Calculations on B2 ErAu with MACE-MPA-0 (a learned potential that was trained on PBE), at its own relaxed structure and not DFT's yield an average volume per atom of 22.8 Å^3/atom. In the lab, it shows a volume of 22.08 Å³/atom (diffraction).
With rev-vdW-DF2, we obtain for TlAsSe2 (P21/c) an average volume per atom of 27.7 Å^3/atom. In experiments on it, the volume is 27.29 Å³/atom (293 K, diffraction).
Calculations on VCo3 (P63/mmc) with rVV10 yield a unit cell dimension a of 5.000 angstrom and a lattice constant c of 12.191 angstrom. As measured, it has a = 5.032, c = 12.27 Å (diffraction).
Calculations on brownmillerite dicalcium ferrite with r²SCAN yield a local spin moment on Fe of 3.73 Bohr magnetons. In the lab, it shows an ordered moment of 4.5 μB (for Fe, 4.2 K).